Calculated properties

1. CaAuBi [Cmc21, orthorhombic], Pb-on-Au substitution (Pb_{Au}), 1 of 8 replaced: DFT-PBEsol electronic density of states near the Fermi level (within about 0.4 eV) 0.333 states/eV per atom
2. BaSr8Ca4 [I4/m, tetragonal], (100) face, t_film = 7.4 Å: optB88-vdW electronic density of states near the Fermi level (within about 0.2 eV) 1.350 states/eV per atom
3. Ru2PtGa3 [Cmmm, orthorhombic], (010) face, t_film = 12.7 Å: WC work function Φ 4.84 eV
4. K3InP2 [Ibam, orthorhombic]: DFT-HSE06 a 7.715 Å, b 14.51 Å, lattice constant c 6.813 Å; vs experiment: a = 7.658, b = 14.489 Å (diffraction, on the paper's own axes)
5. Sc2ZrAl6 [P6/mmm, hexagonal]: DFT-HSE06 electronic density of states near the Fermi level (within about 0.4 eV) 0.298 states/eV per atom
6. B8 BaO, (11-20) face, t_film = 15.0 Å: DFT-PBEsol surface energy σ 0.63 J m-2
7. TiNb4Mo5 [P4/mmm], (110) surface, 9.0 Å film: HSEsol work function Φ 4.66 eV
8. Hf3C2 [R-3m]: PET-OMAD-S (machine-learned potential) ΔH_f -0.85 eV per atom
9. Mg14ZrAl [Amm2, orthorhombic]: DFT-r2SCAN a 10.19 Å, b 6.190 Å, lattice constant c 11.12 Å
10. In6P5As [Pmm2, orthorhombic], neutral P vacancy (V_{P}) (site 1 of 3), 24-site supercell: DFT-r2SCAN (remark: doubtful: the moment doesn't fit the electron count, so bands are partly filled on this k-mesh) total spin magnetic moment of the cell 0.889 μ_B, max. atomic spin moment m_s 0.090 μ_B
11. MgSiPAs [Cc], (010) surface, 12.4 Å film: mTASK conduction band minimum below the vacuum level 3.76 eV
12. Nb6PtAl [Pm-3, cubic], Ga-on-Al substitution (Ga_{Al}), 1 of 4 replaced: HSEsol electronic density of states near the Fermi level (within about 0.4 eV) 0.969 states/eV per atom
13. LaAuS2 [R-3m, rhombohedral]: PBEsol+D3(BJ) calculated band gap 2.08 eV
14. Sc4SnC2Se [P-6m2, hexagonal], neutral Sc vacancy (V_{Sc}) (site 1 of 2), 32 atoms per supercell, pure elements as reference: DFT-HSE06 (remark: doubtful: it includes the strain energy of another functional's geometry) E_form 6.89 eV
15. Ti3Cu4Si2 [P-62m, hexagonal], neutral antisite Ti on the Cu sublattice (Ti_{Cu}) (9-fold site), 27 atoms per supercell, pure elements as reference: DFT-PBEsol E_form 1.55 eV
16. NaAuS [P63/mmc, hexagonal], neutral S vacancy (V_{S}), 24 atoms per supercell, pure elements as reference: DFT-PBEsol (remark: doubtful: the cell's symmetry or starting geometry may have kept it from a lower structure) E_form 2.07 eV
17. Pd2AuCu4 [Cmcm, orthorhombic]: SevenNet-0 (machine-learned potential) (remark: doubtful: it relaxed to a cell whose proportions differ from the given one's by over 8%) v_t (polycrystal) 1.775 km/s, Θ_D (elastic) 248.7 K
18. RbAu2AsS4 [I222, orthorhombic]: PET-OMAD-S+D3(BJ) (machine-learned potential) (remark: doubtful: it relaxed to a cell whose proportions differ from the given one's by over 8%) average volume per atom 23.8 Å³ per atom
19. RaPo [Fm-3m, cubic]: DFT-r2SCAN average volume per atom 50.6 Å³ per atom
20. Hf4Fe [I4/m, tetragonal]: DFT-HSE06 magnetization M 0.02 μB/atom
21. PdAg2F5 [P-1, triclinic], neutral Pd vacancy (V_{Pd}), 32-site supercell: PBEsol+DMFT largest persistent d-electron local moment in the paramagnet 1.650 μ_B, max. instantaneous d moment 1.753 μ_B
22. AgZn4In [F-43m, cubic], Cd-on-Zn substitution (Cd_{Zn}), 1 of 16 replaced: DFT-PBEsol (remark: doubtful) electronic density of states near the Fermi level (within about 0.4 eV) 0.278 states/eV per atom
23. Zr3GeO8 [Fmm2], Br substituting for O (4-fold site), 1 in 16: DFT-PBEsol total spin magnetic moment of the cell 0.999 μ_B, max. atomic spin moment m_s 0.268 μ_B
24. In2Ga2As3Sb [Pmm2]: DFT-r2SCAN calculated energy gap between occupied and unoccupied states 0.056 eV
25. La2AuIn8 [P4/mmm, tetragonal], Pt-on-Au substitution (Pt_{Au}), 1 of 4 replaced: OFR2 (remark: doubtful: it includes the strain energy of another functional's geometry) substitution energy -1.05 eV
26. Y2Pt5Si2 [P4/mmm, tetragonal]: DFT-HSE06 electronic density of states near the Fermi level (within about 0.4 eV) 0.307 states/eV per atom
27. YAgSn [P63mc]: DFT-r2SCAN calculated band gap 0.00 eV
28. post-perovskite MgGeO3 [Cmcm], Co substituting for Ge, 1 in 6: DFT-PBEsol total spin magnetic moment of the cell 1 μ_B, max. atomic spin moment m_s 0.671 μ_B
29. 2H-TaSe2 [P63/mmc, hexagonal], Zr-on-Ta substitution (Zr_{Ta}), 1 of 8 replaced: rVV10 a 3.522 Å, lattice constant c 13.07 Å, ⟨d_NN⟩ (dopant site, 6-fold coordination) 2.704 Å, ΔV_atom/V_atom 1.532 %
30. CaMg2Ir [Cmcm, orthorhombic], (110) face, t_film = 11.7 Å: DFT-r2SCAN work function Φ 3.55 eV
31. hexagonal GaTe [P63/mmc, hexagonal]: r²SCAN+rVV10 calculated maximum bandgap in the neighbourhood of the Fermi energy 0.520 eV, calculated energy gap between occupied and unoccupied states 0.520 eV; vs experiment: GaTe (P63/mmc): smallest direct gap 1.45 eV (film, optical transmission)
32. α-Al2O3 [R-3c, rhombohedral], Fe-on-Al substitution (Fe_{Al}), 1 of 16 replaced: DFT-HSE06 (remark: doubtful: two programs disagree under PBEsol) substitution energy 4.01 eV